Computed values

At the LDA level, K2NaInI4 in P2/m (uniaxially strained by -0.75% along [010]) shows an average volume per atom of 38 Å3/atom. According to r2SCAN-L, Nb6WPt in I4/mmm has an average volume per atom of 17 Å3/atom. According to MS-PBEl, AgCuZnAl in P4mm has an average volume per atom of 14 Å3/atom. According to vdW-DF3-opt2, SnGe3Te4 in P3m1 has an average volume per atom of 32 Å3/atom. At the SG4 level, Hg2SnSiAs4 in I-4 (ε_biax = +1% in the (001) plane) shows an average volume per atom of 26 Å3/atom. According to HSE06, YInCu2Te4 in P2/m has an average volume per atom of 28 Å3/atom. At the r2SCAN level, Cs2ScAlTe4 in C2 shows an average volume per atom of 44 Å3/atom. At the vdW-DF2 level, MgGeN2 in Cm shows an average volume per atom of 13 Å3/atom. At the MS1 level, Mn3AgAs in P-4m2 shows an average volume per atom of 21 Å3/atom. At the PBEsol level, LaSc2In3N6 in P3m1 shows an average volume per atom of 13 Å3/atom. According to LDA, Sc2InAlN4 in Cmmm has an average volume per atom of 11 Å3/atom. At the vdW-DF3-opt1 level, In2AlBAs4 in Amm2 (at 4 GPa) shows an average volume per atom of 22 Å3/atom. At the HSE06 level, Au2HgSiSSe3 in Cm shows an average volume per atom of 26 Å3/atom. When unstrained YSi2 (P6/mmm) is measured, the volume is 17.71 Å³/atom (diffraction). At the HSE06 level, YSi2 in P6/mmm (uniaxially strained by +3.6% along [1-100]) shows an average volume per atom of 19 Å3/atom. Measurements on CuI (F-43m) find a volume of 27.74 Å³/atom (diffraction). At the PBEsol level, marshite (CuI) shows an average volume per atom of 26 Å3/atom. According to PET-OMAD-S (machine-learned potential), Ti2RhAl3 in P3m1 has an average volume per atom of 16 Å3/atom. At the PBEsol level, Pb2GeSn in P3m1 (ε_biax = -2.4% in the (0001) plane) shows an average volume per atom of 34 Å3/atom. At the HSE06+D3 level, IBr3 in P-1 (at 3 GPa) shows an average volume per atom of 30 Å3/atom. At the rVV10 level, Ge2S3Se in Pm shows an average volume per atom of 21 Å3/atom. At the PBEsol level, Li2MgZnAs2 in P-4m2 shows an average volume per atom of 18 Å3/atom. According to r2SCAN, Ti3AlN4 in Pm-3m has an average volume per atom of 9 Å3/atom. At the HSE06 level, Ag2HgSnS2Te2 in Fmm2 shows an average volume per atom of 29 Å3/atom. At the OFR2 level, CdPbF6 in R-3 (ε_biax = +1.5% in the (0001) plane) shows an average volume per atom of 15 Å3/atom. According to r2SCAN+SOC, WGe2 in I4/mmm (-0.75% uniaxial strain along [100]) has an average volume per atom of 15 Å3/atom.